CsNaPdO2 [C2/m] / HISS / mean electron mass 0.68 m_e
PtRh3 [Pm-3m, No. 221] / HSE06 (remark: without LO-TO splitting) / top optical phonon 233 cm-1
A15 Nb3Pt [Pm-3n, No. 223] / SevenNet-0 (machine-learned potential) / volume 17.6 Å³/atom; vs observed: volume = 17.13 Å³/atom (diffraction)
IrNiSi [P4_2/mmc, No. 131] / PBEsol / density of states within about 0.2 eV of the Fermi level 0.426 states/eV per atom / shear modulus (Hill average) 80.31 GPa / Young's modulus (Hill average) 216.1 GPa / elastic constant C11 322.4 GPa / elastic constant C12 213.6 GPa / elastic constant C13 156.9 GPa
GaAlPSb [P3m1, No. 156] / LDA (remark: doubtful: the gap is so narrow that the bands may be inverted) / mean electron mass 0.19 m_e
Si2ZrTiO8 [Cmm2] / PBEsol (remark: without LO-TO splitting) / top optical phonon 860 cm-1
InGaAl2Sb4 [Amm2, No. 38] / LAK (remark: doubtful: it includes the strain energy of another functional's geometry) / energy of formation -0.25 eV/atom
CeFeGe3 [I4mm] / r2SCAN / lattice constant a 4.261 Å / lattice constant c 9.888 Å / density 7.654 g/cm³ / mean distance to the nearest neighbour 2.432 Å / shortest distance from Fe to its first shell of neighbours 2.240 Å / longest distance from Fe to its first shell of neighbours 2.311 Å; vs observed: a = 4.332, c = 9.955 Å
RbK3Po2 [P-4m2, No. 115] / r2SCAN / energy of formation -1.09 eV/atom
SrMgPd2Ga [I-4m2, No. 119] / PET-OMAD-S (machine-learned potential) / bulk modulus 72 GPa
3R-TaSe2, +1.5% [1-100]/[11-20] shear strain / r2SCAN+D3(BJ) / density of states within about 0.2 eV of the Fermi level 0.762 states/eV per atom / mean Fermi velocity 2.743 10⁵ m/s / energy relative to the unstrained cell 0.919 meV/atom / shear stress 0.874 GPa
NaLiZn2I6 [Cm, No. 8] / PET-MAD-S 1.6 (machine-learned potential) (remark: without LO-TO splitting) / top optical phonon 224 cm-1
Al4Te2SeS [R3m, No. 160] / LDA / energy of formation -0.51 eV/atom
Pt2GaSi [P4/mmm] / PET-OMat-S (machine-learned potential) (remark: without LO-TO splitting) / top optical phonon 288 cm-1
BaNb2O6 [P4/mmm, No. 123] / HSE06 (remark: doubtful) / mean electron mass 0.42 m_e
Ca3AgMg2 [P4/mmm, No. 123] / LDA / energy of formation -0.17 eV/atom